First-principles data

Task: estimate the EAM (force field) result for Co<sub>2</sub>Al<sub>5</sub> (P6<sub>3</sub>/mmc).
Answer: V/N 13.4 Å3/atom
Measurements on it find a volume of 13.67 Å³/atom (diffraction).

Q: What does PBEsol give for In<sub>5</sub>PAs<sub>3</sub>Sb (R3m)?
A: The softest optical mode frequency at q = 0 (negative if unstable) is 27.11 cm⁻¹.